Computed values

| compound | space group | case | experimental value | functional | volume per atom [Å^3/atom] |
|---|---|---|---|---|---|
| NaPb | P4/mmm | - | NaPb (I41/acd): volume 31.04 Å³/atom (diffraction) | DFT-PBEsol | 27.4 |
| hcp Ag | - | - | volume 17.81 Å³/atom (diffraction) | GFN1-xTB (tight binding) | 18.9 |
| HfZrVN3 | Imm2 | -2% biaxial strain in the (001) plane | - | SevenNet-l3i5 (machine-learned potential) | 10.8 |
| hexagonal delafossite ScCuO₂ | - | +1.6% (0001) biaxial strain | unstrained ScCuO2 (P63/mmc): volume 12.78 Å³/atom (200 K, diffraction) | DFT-PBE | 13.4 |
| RuCoNiSi₆ | P3m1 | +1.5% (101̄0) biaxial strain | - | DFT-PBEsol | 13.5 |
| PtCo₃Ge₂Si₂ | Pm | - | - | DFT-r2SCAN | 13.0 |
| CdMnSe₂ | Cm | +0.8% (010) biaxial strain | - | DFT-PBEsol | 26.0 |
| B1 YSb | - | at 4 gigapascals | YSb (Fm-3m) at ambient pressure: volume 29.28 Å³/atom (diffraction) | LAK | 29.3 |
| NaGaO₂ | P6₃/mmc | - | NaGaO2 (Pna21): volume 13.12 Å³/atom (diffraction) | PET-OMAD-S (machine-learned potential) | 12.4 |
| Ag₃Cu₃Sn₂ | Pmm2 | at 10 gigapascals | - | AM05 | 15.2 |
| rock-salt HfN | Fm3̄m | +1.5% (001) biaxial strain | unstrained HfN (Fm-3m): volume 11.53 Å³/atom (diffraction) | DFT-PBEsol | 11.6 |
| ordered Si₀.₅Ge₀.₅ | P6₃mc | - | - | DFT-PBEsol | 21.2 |